PBEsol run on NbPS (Immm), +1.5% uniaxial strain along [100] finished: maximum first-shell bond length around phosphorus = 2.575 Å, mean lateral strain ε_lat = -0.370 %
MACE-MPA-0 (machine-learned potential) run on Cd2PI (P3m1), +3% uniaxial strain along [11-20], other dimensions held finished: strain energy Es = 4.702 meV atom⁻¹, uniaxial stress σ (positive in tension) = 1.532 GPa
PET-OMat-S (machine-learned potential) run on NaCl-type indium arsenide finished: mean atomic volume = 23.8 Å3/atom; vs measured: InAs (F-43m): volume 27.79 Å³/atom (diffraction)
optB88-vdW run on MoSTe (R3m), -1.6% biaxial strain in the (0001) plane (remark: without LO-TO splitting) finished: highest optical phonon frequency at Γ = 402 cm⁻¹